First-principles data

Measurements on unstrained GdCo3B2 (P6/mmm) find a volume of 11.15 Å³/atom (diffraction). GdCo3B2 (space group P6/mmm) (-1.5% uniaxial strain along [0001]) was studied in SevenNet-l3i5 (machine-learned potential), where its volume equals 11.0 Å³/atom.
Measurements on SnSe (Fm-3m) find a volume of 27.27 Å³/atom (diffraction). Within rVV10, alpha-SnSe (space group Pnma) is found to have a volume of 28.8 Å³/atom.